DFT results

| compound | space group | system | lab value | theory | remark | result |
|---|---|---|---|---|---|---|
| C$_{6}$H$_{2}$F$_{4}$O$_{2}$ | P2$_{1}$/c | under 1 GPa | - | HSE06+D3 | - | cell parameter a 6.476 Å; lattice constant b 4.601 Å; lattice parameter c 9.973 Å; ρ$_{calc}$ 2.149 g/cm3; average nearest-neighbour interatomic distance 1.240 Å; shortest H nearest-neighbour distance 0.986 Å |
| Cu2In2Se2TeS | P1 | - | - | HSE06 | - | calculated band gap E$_{g}$ 0.9 eV |
| AsGaN$_{3}$Sc$_{3}$ | P3m1 | - | - | PET-MAD-S 1.6 (machine-learned potential) | - | mean atomic volume 16 Å³/atom |
| InPd$_{2}$Sn | P4/mmm | - | - | r²SCAN | - | mean atomic volume 19 Å³/atom |
| CrGaIrRu | R3m | +1% uniaxial strain parallel to [1$\bar{1}$00] | - | PBEsol | doubtful: the average over energy may be far from the value at the Fermi level itself, and can even change the other way | mean density of states in a window of roughly ±0.4 eV centred on E$_{F}$ 0.523 states/eV per atom |
| monoclinic calcium carbide-III | - | - | CaC2 (P-1): volume 16.32 Å³/atom (diffraction) | HSE06 | - | mean atomic volume 16 Å³/atom |
| C$_{3}$H$_{12}$InN | R3m | - | - | MVS | - | calculated band gap E$_{g}$ 5.1 eV |
| AlF$_{6}$La | Fm$\bar{3}$m | +2% uniaxial strain parallel to [110] | - | AM05 | doubtful | hole effective mass (harmonic mean over directions) 5.385 m0 |
| Co$_{6}$CrMn$_{3}$Nb$_{2}$ | C2/m | - | - | r²SCAN | - | formation energy from the elements -0.1 eV atom⁻¹ |
| Al$_{4}$As$_{3}$Ga$_{2}$P$_{3}$ | Cm | - | - | r²SCAN | doubtful | average electron effective mass 0.34 m0 |
| BrKO$_{3}$ | P2$_{1}$/m | - | BrKO3 (R3m): volume 16.95 Å³/atom (diffraction) | vdW-DF2 | - | mean atomic volume 19 Å³/atom |
| NiPt$_{6}$Ru | P4/mmm | in the unit cell of RuIr$_{6}$Ni | - | HSE12s | doubtful | net magnetization 0.8 μB per atom |